Simulation summary

r²SCAN+D3(BJ) run on SnCl3Br (Pmn21) (remark: doubtful: two programs disagree under rev-vdW-DF2) finished: volume = 32.4 Å³ per atom
SevenNet-0 (machine-learned potential) run on In3NiMn2 (P4/mmm), (110) biaxial strain, ε = +2% finished: volume = 17.6 Å³ per atom
BEEF-vdW run on Sr2AsBr (R-3m) finished: volume = 34.6 Å³ per atom
OFR2 run on LaInS2 (R-3m) finished: volume = 27.0 Å³ per atom
PBEsol run on CaO (Pm-3m) finished: volume = 12.0 Å³ per atom; vs observed: CaO (Fm-3m): volume = 13.92 Å³/atom (300 K, diffraction)
r²SCAN+rVV10 run on Al8NiCoRh6 (I4/mmm), (001) biaxial strain, ε = +3% finished: volume = 13.2 Å³ per atom
PBEsol run on Ni5Pd2Fe2 (C2/m), (010) biaxial strain, ε = +3% finished: volume = 11.8 Å³ per atom
PBEsol run on SrCo3 (R-3m) finished: volume = 17.9 Å³ per atom
PET-OMat-S (machine-learned potential) run on FeCoPtAu5 (Pmm2) finished: volume = 16.2 Å³ per atom
rev-vdW-DF2 run on W3NbSe6Te2 (P-6m2), -1.6% [1-100] uniaxial strain finished: volume = 21.8 Å³ per atom
r²SCAN+D3(BJ) run on TiSn2S4Se2 (C2/m) finished: volume = 23.0 Å³ per atom
HSE06 run on ordered Cu2Zn0.5Cd0.5SnS4 (C2), (001) biaxial strain, ε = +2% finished: volume = 21.4 Å³ per atom
HSE06 run on CoLa2PbSrTe2O12 (R3) finished: volume = 13.2 Å³ per atom
HSE06 run on Ni2Pt2Co3Mn (P-4m2), at a pressure of 16 GPa finished: volume = 12.0 Å³ per atom
optB88-vdW run on Sc2SbSe (Pmmn) finished: volume = 23.6 Å³ per atom
rev-vdW-DF2 run on Ag (R-3m) finished: volume = 17.5 Å³ per atom; vs observed: Ag (Fm-3m): volume = 16.87 Å³/atom (diffraction)